Simulation summary

HfZrRuPtSnTe (space group Pmm2) by r2SCAN => net spin moment 0.0 μ_B/atom
Ba₆SrYb₂Al₆O₁₈ (space group Pnnm) by HSE06 => theoretical band gap 1.8 eV
sphalerite ZnTe, carriers: holes, per-atom: 0.1 by r2SCAN => superconducting Tc at 0.1 holes/atom (r2SCAN) 0.0 K, superconducting Tc from an anisotropic r2SCAN calculation at a hole concentration of 0.1 per atom 0.0 K, e-ph coupling parameter for 0.1 doped holes per atom using the r²SCAN functional 0.27, ω_log (r2SCAN, 0.1 holes/atom) 9.2 meV
BaNi₂P₂ (space group I4/mmm), spin-orbit: if heavy by isotropic Eliashberg theory in r2SCAN => isotropic Migdal–Eliashberg critical temperature 3.4 K [lab value: superconducting temperature 3 K]
BeSiP2 (space group P-4m2) by r2SCAN => mass per unit volume 2.47 g/cm³, decomposition energy (negative if stable) 8 meV per atom, atomisation energy per atom 4.26 eV atom⁻¹
MgCr₂O₄ (space group Cmcm) by r2SCAN+U (remark: the crystal is unstable) => energy liberated by reaction with solid H2O 0.23 eV per molecule
SiS₂ (space group Pna2₁), temperature: 300 by r2SCAN => κL along the highest-κ direction at room temperature (r2SCAN, BTE) 8.33 W m-1 K-1, r2SCAN-BTE orientationally averaged lattice thermal conductivity at room temperature in the isotopically pure limit 7.18 W m-1 K-1, r2SCAN BTE 4ph share of heat-carrying phonon scattering at room temperature 13.3 %, phonon mean free path at which the normalized cumulative κL reaches 0.5 (BTE with r2SCAN, T = 300 K) 49.0 nm, κ_lat along the a axis at room temperature from the phonon Boltzmann equation in r2SCAN 7.13 W m-1 K-1, κ_lat,b (300 K, BTE, r2SCAN) 5.83 W m-1 K-1
Mg₆GeN₂Se (space group Fm-3m) by r2SCAN => average volume per atom 15 Å³/atom
DyYNi₃P₃O (space group P4/nmm) by Meep, on r2SCAN => polarization extinction ratio (PER) of the wire grid at 193 nm 37.3 dB, TM transmittance of the wire-grid polarizer at 193 nm 26 %
Cs₄Hg₃ZnIn₂Al₂Te₁₂ (space group C2/c) by r2SCAN => theoretical band gap 1.5 eV
V₂Mo₃H (215) (space group I-4m2) by PBEsol => surface energy σ 3.1 J/m2
Bi3S4Cl (space group C2/m) by an optimally tuned hybrid (PBE-based) => tuned short-range Fock exchange fraction α 21.5 %, spread Ω of the Wannier function used in the optimal tuning 3.04 Å²
Cs4NiO4 (space group I-4) by r2SCAN+U => theoretical direct band gap 1.37 eV, theoretical E_gap with SO coupling 1.10 eV
B-type Sc₂O₃ (space group C2/m) by r2SCAN => theoretical band gap 4.0 eV [lab value: Sc2O3 (bixbyite, Ia-3): band gap 6.3 eV]
RbMn₄O₈ (space group C2/m) by r2SCAN => shear modulus 27 GPa, modulus of elasticity 70 GPa
Zr2AlC MAX phase (space group P63/mmc), spin-orbit: if heavy by r2SCAN => electrical resistivity of a square nanowire 8 nm wide at room temperature (r2SCAN, with any SOC correction) 28.3 μΩ cm
CuBe₂AlTe₄ (space group I-4) by HISS => theoretical electronic band gap at the HISS level 2.68 eV, theoretical HISS minimum direct gap minus fundamental gap 0.00 eV
TlBiO2 (space group C2/c) by MPB, on r2SCAN with the gap of HSE06 => minimum center-to-center spacing of two waveguides at a wavelength of 633 nm 761 nm
PbSe₂ (301) (space group I4/mcm) by r2SCAN+rVV10 => E_vac − EF 5.1 eV
WMoS₈ (space group Amm2) by r2SCAN+rVV10 (remark: without LO-TO splitting) => highest-frequency Γ mode without LO–TO splitting 477 cm-1
RuCu₇ (space group Fm-3m) by r2SCAN => maximum atomic magnetic moment μ_max 0.62 μB, magnetic polarization J 0.00 T, magnitude of the spin polarisation P at the Fermi energy 0.00 %, energy change from FM to the most stable non-FM ordering -10.1 meV per magnetic atom
MnSe (space group P63/mmc), (10-11) surface by r2SCAN => surface energy σ 0.6 J/m2
RhBi2 (space group P-1) by r2SCAN+D4 => mass per unit volume 11.28 g/cm³, decomposition energy (negative if stable) 21 meV per atom, density of states at the Fermi energy 0.17 per eV per atom [lab value: RhBi2 (α, P21/c): density 12.06 g/cm³ (powder, 293 K, annealed at 250 C, immersion in CCl4)]
WO2 (space group Fm-3m) by r2SCAN+U => mass per unit volume 11.78 g/cm³, decomposition energy (negative if stable) -51 meV per atom [lab value: WO2 (monoclinic, P21/c): density 10.8 g/cm³ (298 K)]